Calculated properties

monoclinic NbHf₂C₂ (#12) by r2SCAN -> net magnetic moment μ 0.00 μB per atom
monoclinic In₂GeI₈ (#12) by r2SCAN+rVV10 -> elastic shear modulus 6 GPa, Young's modulus E 15 GPa
tetragonal GaTi₅Sb₂ (#140), (211) surface plane by r2SCAN -> work function Φ 3.37 eV
tetragonal Pd₄YCa₃ (#123) by r2SCAN -> mean atomic volume 21.6 Å^3/atom
TiAs2O7 (C2/c), (001) surface by r2SCAN -> E_surf 0.91 J/m^2
monoclinic Zn₁₆Si₁₆Sb₃₁N (#5), (101) surface plane by r2SCAN -> E_surf 0.62 J/m^2
cubic Hg₃MgS₄ (#215) by an optimally tuned hybrid (PBE-based) -> SR exact-exchange weight from optimal tuning 26.0 %, second central moment of the Wannier function used in the tuning procedure 2.35 Å²
orthorhombic In₂BiTe₃ (#71) by r2SCAN -> heat of formation -0.31 eV/atom
tetragonal SnBe₂SiAs₄ (#82), In-on-Si substitution by the study of a defect (r2SCAN, against HSE06's band edges) -> defect formation energy for a midgap Fermi level, minimized over the allowed atomic chemical potentials 0.10 eV, E_form (lowest-energy defect site, midgap EF, growth conditions favouring the defect) 0.10 eV
orthorhombic Ga₂AgMg₅ (#55) by r2SCAN -> mean atomic volume 19.2 Å^3/atom
hexagonal Bi₂CoTb₆ (#189) by r2SCAN (remark: 4f moments left out) -> maximum local magnetic moment 1.21 Bohr magnetons, μ_0M_s 0.15 T, Fermi-level spin polarization magnitude 10 %, energy change from FM to the most stable non-FM ordering 25 meV per magnetic atom
cubic TmDy₆S₈ (#225), (100) surface plane by r2SCAN -> r2SCAN-calculated energy of nondissociative adsorption of NH₃ -0.86 eV
A15 Nb3Ge (Pm-3n) by r2SCAN -> mean atomic volume 17.0 Å^3/atom; vs measured: volume 17.25 Å³/atom (diffraction)
trigonal SrAs₂O₆ (#162), (0001) surface plane, on: cation by r2SCAN -> Ead of CO on a metal(loid) cation -0.42 eV, Ead of H₂O on a metal(loid) cation -1.25 eV, cation-site adsorption energy of CO relative to that of H₂O 0.83 eV
tetragonal Sn₃InTe₄ (#123), (001) surface plane by r2SCAN+rVV10 -> E_surf 0.35 J/m^2
orthorhombic RuHfB₂ (#62), (101) surface plane by r2SCAN -> E_surf 2.79 J/m^2
rhombohedral Ti₂FeZn₂AsP₆O₂₄ (#146) by r2SCAN+U (remark: the magnetic order is undecided) -> net magnetic moment μ 0.14 μB per atom
monoclinic AlAgTeS (#9) by r2SCAN+rVV10 -> minimum eigenvalue of the hole effective-mass tensor 0.34 m_e, hole effective mass in the heaviest direction 1.57 m_e, magnitude of the exchange splitting of the valence band edge 0.00 eV, energy separation between the highest and second-highest valence bands at the VBM k-point 0.42 eV
monoclinic ReV₈In₇O₃₂ (#12) by r2SCAN -> theoretical band gap 0.26 eV
orthorhombic TlZr₃S (#63) by r2SCAN+rVV10 -> net magnetic moment μ 0.00 μB per atom
TlTaS3 (Pnma) by r2SCAN+rVV10 -> heat of formation -0.96 eV/atom
rock-salt CaSe (#225) by r2SCAN+rVV10 -> theoretical minimum vertical gap between the valence and conduction bands 3.41 eV; vs measured: smallest direct gap 4.9 eV (NaCl type, single crystal, 2 K, direct gap at X point)
monoclinic BiErSr₂O₆ (#14), (001) surface plane by the study of adsorption in HSE06+D4 (starting from r2SCAN's structures) -> H₂O adsorption energy (HSE06+D4) -1.57 eV, NH₃ adsorption energy (HSE06+D4) -1.32 eV, ΔEad(H₂O) − ΔEad(NH₃) from D4-corrected HSE06 -0.25 eV
monoclinic Ag₂KTe₂ (#11), (001) surface plane by r2SCAN+rVV10 -> E_surf 0.47 J/m^2
CuAu-ordered GaInSb₂, Mn interstitial by r2SCAN+rVV10, against HSE06's band edges -> min(ET − EV, EC − ET) for the deepest defect level 0.11 eV
monoclinic ZnCa₂AsN (#11) by r2SCAN+rVV10 -> heat of formation -1.07 eV/atom
orthorhombic ZrSr₂O₄ (#55) by HSE06 -> theoretical minimum vertical gap between the valence and conduction bands 5.11 eV, theoretical band-gap energy (incl. SOC) 5.11 eV
brownmillerite In₂Sr₂O₅ (#46), (010) surface plane by r2SCAN (remark: may be polar) -> E_surf 1.63 J/m^2
orthorhombic SnBaS₃ (#19) by HSE06 -> heat of formation -1.25 eV/atom
rhombohedral ScLiS₂ (#166) by HSE06 -> theoretical band gap 2.50 eV
tetragonal NbCr₂O₆ (#136) by r2SCAN -> mean atomic volume 10.3 Å^3/atom
C1b CoMnSb, (111) surface plane, slab: large by RPBE -> ΔE_C (RPBE) 2.471 eV